First-principles data

compound, symmetry, case, expt., theory, remark, result
MgYPdRh, F-43m, -, -, DFT-r2SCAN, -, ⟨v_F⟩ 4.775 10⁵ m/s
In2O3, R-3, +2.25% shear strain between [11-20] and [1-100], "unstrained In2O3 (Ia-3): electronic permittivity = 4.5, refractive index = 1.95 (at 1250 nm)", DFT-PBEsol, doubtful, mean electronic dielectric constant ε_∞ 4.841; orientationally averaged refractive index in the long-wavelength limit 2.200
NbRhSn, F-43m, -, volume = 19.21 Å³/atom (diffraction), DFT-HSE06, -, average volume per atom 19.2 Å³/atom
NaMnSb, P4/nmm, -, "ordered moment = 4.08 μB (PbFCl type, for Mn, extrapolated to 0 K)", DFT-PBEsol, -, max. atomic spin moment m_s 3.896 Bohr magnetons
SrIn2O4, Pnma, -, -, DFT-r2SCAN, without LO-TO splitting, top zone-centre optical mode 604 cm⁻¹
Ca2Pd, I4/mcm, -, -, HISS+SOC, -, "near-Fermi-level density of states (DOS, window half-width ≈ 0.2 eV) 0.428 states/eV per atom"
MgScAlO4, R3m, -, -, r2SCAN+rVV10, -, average volume per atom 10.7 Å³/atom
Au2AgAl, P4/mmm, -, -, PET-MAD-S 1.6 (machine-learned potential), -, ΔE_f -0.24 eV atom⁻¹
CsLi5Bi2, P3m1, -, -, r2SCAN+D3(BJ), -, average volume per atom 28.0 Å³/atom
HfTiIr6, Fm-3m, -, -, DFT-r2SCAN, -, "near-Fermi-level density of states (DOS, window half-width ≈ 0.4 eV) 0.708 states/eV per atom; maximum zone-centre vibrational frequency of the computational cell 214.4 cm⁻¹; enthalpy of mixing ΔH_mix from the Pm-3m end members TiIr3 and HfIr3 17.28 meV per atom"
Hf3ZrN3, R3m, -, -, OFR2, -, "near-Fermi-level density of states (DOS, window half-width ≈ 0.2 eV) 0.609 states/eV per atom"
LiLa2AuO2Se2, P-4m2, -, -, DFT-HSE06, -, calculated min. direct gap 2.167 eV